Na2SrIrO4 (space group I-4m2) by r²SCAN -> volume per atom 14.1 Å³ per atom
La2Au (space group I4/mcm) by r²SCAN -> volume per atom 31.5 Å³ per atom
Pd$_4$SnTe$_5$ (space group C2/m) by r2SCAN+rVV10 -> volume per atom 24.9 Å³ per atom
BiCuSF2 (space group Cmcm) by r²SCAN -> volume per atom 17.7 Å³ per atom
Y$_2$ZnTe$_4$ (space group Pnma) by r2SCAN+rVV10 -> volume per atom 33.4 Å³ per atom
Ag$_3$Bi$_2$SnSe$_6$ (space group C2/m) by r²SCAN -> volume per atom 24.3 Å³ per atom
Pt$_2$RhTe$_6$ (space group C2/m) by r2SCAN+rVV10 -> volume per atom 26.8 Å³ per atom
La$_2$Rh$_2$Al (space group Cmce) by r²SCAN -> volume per atom 22.4 Å³ per atom
Zr$_2$Ni$_6$Zn (space group P-3m1) by r²SCAN -> volume per atom 13.2 Å³ per atom
NaCd2Zn2P3 (space group R-3m) by r²SCAN -> volume per atom 20.9 Å³ per atom
Cs$_2$V$_4$O$_9$ (space group I-42d) by r2SCAN+U -> volume per atom 16.7 Å³ per atom
LaYAl$_4$ (space group F-43m) by r²SCAN -> volume per atom 21.4 Å³ per atom
WRh8 (space group I4/mmm) by r²SCAN -> volume per atom 13.9 Å³ per atom
V$_4$CrRu (space group Cmmm) by r²SCAN -> volume per atom 12.8 Å³ per atom
Y2CoPt4Ge3 (space group P-4m2) by r²SCAN -> volume per atom 18.1 Å³ per atom
PdCuIn4 (space group I422) by r²SCAN -> volume per atom 19.9 Å³ per atom
CuCrTiSe$_4$ (space group Imma) by r²SCAN -> volume per atom 20.5 Å³ per atom
Zr6AuTe2 (space group P-62m) by r²SCAN -> volume per atom 22.2 Å³ per atom
C$_{10}$H$_{10}$FeN$_4$O$_{10}$ (space group P-1) by r2SCAN+rVV10 -> volume per atom 9.6 Å³ per atom [experiment: volume = 10.39 Å³/atom (298 K, diffraction)]
Hf$_2$Sn (space group Pnma) by r²SCAN -> volume per atom 21.5 Å³ per atom
CsTl$_2$F$_3$ (space group Pmc2$_1$) by r2SCAN+rVV10 -> volume per atom 23.2 Å³ per atom
Pd$_6$CuAg$_2$ (space group Fmmm) by r²SCAN -> volume per atom 15.1 Å³ per atom
LiCoP2O7 (space group P1) by r2SCAN+U -> volume per atom 10.4 Å³ per atom
Ca$_3$Rh$_4$Si$_4$ (space group I-43m) by r²SCAN -> volume per atom 18.4 Å³ per atom